DFT results

ordered ZrTa0.5Nb0.5Ge (space group Immm, #71) (-1.5% (001) biaxial strain) was studied in HSE, where its V/N equals 18 Å^3/atom.
KNaCdSnS4 (space group I-4) was studied in HSE, where its V/N equals 27 Å^3/atom.
La2NiP2 (space group I4/mmm) (+3% biaxial strain in the (100) plane) was studied in CHGNet 0.3.0 (machine-learned potential), where its V/N equals 26 Å^3/atom.
Within GGA-PBEsol, Ru2RhAl3 (space group Cmmm) is found to have a V/N of 13 Å^3/atom.
PdCd3 (space group Fmmm) was studied in TM, where its V/N equals 18 Å^3/atom.
CdIn2N4Si (space group I-42m, #121) (at 10 GPa) was studied in r²SCAN, where its V/N equals 13 Å^3/atom.
AgCuSe4SiZn (space group I-4, #82) was studied in r2SCAN-L, where its V/N equals 23 Å^3/atom.
Within r²SCAN, CHf3O2 (space group Immm, #71) (-2% (001) biaxial strain) is found to have a V/N of 12 Å^3/atom.
PbTiO3 (space group P21/m) (-3% biaxial strain in the (100) plane) was studied in HSE, where its V/N equals 15 Å^3/atom. When unstrained PbTiO3 (P4mm) is measured, the volume is 12.67 Å³/atom (158 K, diffraction).
Within r²SCAN, ordered CaAuAs0.25P0.75 (space group Imm2, #44) is found to have a V/N of 21 Å^3/atom.
barium antimonate (space group P4/mmm, #123) was studied in MACE-MPA-0 (machine-learned potential), where its V/N equals 15 Å^3/atom. Experimentally, BaSb2O6 (P-31m) has a volume of 15.59 Å³/atom (294 K, diffraction).
Within GGA-PBEsol, BaCa2PSb (space group P4mm, #99) is found to have a V/N of 37 Å^3/atom.